When RbSm2Ag3Se5 in Cmcm is calculated with r2SCAN+rVV10, the V/N is 26.0 Å³/atom. Experimentally, RbSm2Ag3Se5 (Cmcm) has a volume of 26.06 Å³/atom (diffraction). We ran HSE06 on Ca₂N₈Si₅ in #9 and found that its calculated direct gap Eg^dir is 4.88 eV, its theoretical density is 3.07 g/cm3 and its E_compound − E_competing phases is -53 meV atom⁻¹. We ran DD-r2SCANH on NaH4BO4 in Cc and found that its Eg^dir − Eg (DD-r2SCANH) is 0.04 eV. When Si₃VZr₄ in #140 is calculated with PBE, the total magnetic moment per atom is 0.00 μB/atom. We ran r²SCAN on K4VSb3O12 in R-3m and found that its theoretical density is 4.53 g/cm3, its E_compound − E_competing phases is 85 meV atom⁻¹ and its E_coh is 4.38 eV/atom. When AlCrF5 in C2/m is calculated with r2SCAN+U, the formation enthalpy is -3.32 eV/atom. We ran r2SCAN+D4 on NOBr (nitrosyl bromide) in #62 and found that its calculated bandgap energy is 1.75 eV. When F₆TaTl in #148 is calculated with HSE06, the calculated direct gap Eg^dir is 6.31 eV. We ran a study of an altermagnet's splitting in HSE06 (with r2SCAN+U+rVV10's k-mesh correction) on Cl₆FeMn₂ in #60 (remark: from a coarse k-mesh) and found that its average altermagnetic spin splitting (HSE06) is 0.006 eV. When HIrMn₃ in #25 is calculated with r²SCAN, the theoretical density is 10.04 g/cm3, the E_compound − E_competing phases is 73 meV atom⁻¹, the E_coh is 4.05 eV/atom and the total density of states (TDOS) at EF is 0.16 per eV per atom. When KTiNbO5 in P21/m is calculated with r²SCAN, the V/N is 14.9 Å³/atom. When CsO₆Ta₂Tl in #74 is calculated with r²SCAN, the total magnetic moment per atom is 0.00 μB/atom. We ran r2SCAN+U on CrF₃Rb in #127 and found that its formation enthalpy is -2.88 eV/atom. We ran r2SCAN+U on NiTiCl6 in R-3 and found that its theoretical density is 3.09 g/cm3. When Cl₈N₂O₄S₅ in #1 is calculated with r2SCAN+D4, the theoretical density is 2.14 g/cm3 and the E_compound − E_competing phases is 244 meV atom⁻¹. We ran r²SCAN on AlPO4 in Fddd and found that its total magnetic moment per atom is 0.00 μB/atom. When As₃KMg₄ in #166 is calculated with r2SCAN+rVV10, the V/N is 24.8 Å³/atom. We ran r²SCAN on BeMnNi in #194 and found that its total magnetic moment per atom is 0.00 μB/atom. When Au₈Sn₃Sr₃ in #12 is calculated with r²SCAN, the V/N is 23.6 Å³/atom. In the lab, Au8Sn3Sr3 (Pnnm) shows a volume of 22.72 Å³/atom (273 K, diffraction). When C₄LaLi in #5 is calculated with r²SCAN, the V/N is 16.8 Å³/atom. We ran r²SCAN on F₈PtRu in #2 and found that its theoretical density is 5.89 g/cm3, its E_compound − E_competing phases is 51 meV atom⁻¹ and its E_coh is 3.54 eV/atom. We ran HSE06 on Tl2PdSnSe4 in I4/mcm and found that its calculated direct gap Eg^dir is 1.42 eV. When B₆Hf₂Lu in #191 is calculated with r²SCAN, the V/N is 10.2 Å³/atom. We ran r²SCAN on Fe₂Ni₃O₁₂Te₂ in #5 and found that its calculated bandgap energy is 1.00 eV.